Computed values

Formula	Symmetry	Theory	Atomic volume [Å3/atom]	experimental value
Ca3BAsO3	P63/mmc	SCAN+rVV10	16.8	-
zinc-blende gallium(III) antimonide	-	AFQMC	28.1	-
Ag2ZnPbS2Te2	Fmm2	PET-OMAD-S (machine-learned potential)	26.8	-
MgGeS2	R-3m	r2SCAN-L	18.9	-
molybdenum monophosphide	Fm-3m	MS1	15.0	MoP (P-6m2): volume = 14.35 Å³/atom (diffraction)
Pb4CdHgS4Se2	P1	PBEsol	25.8	-
LaSbAs2O8	I-4	MACE-MPA-0+D3(BJ) (machine-learned potential)	12.9	-
alpha-diplatinum silicide	-	SCAN	14.9	volume = 15.49 Å³/atom (diffraction)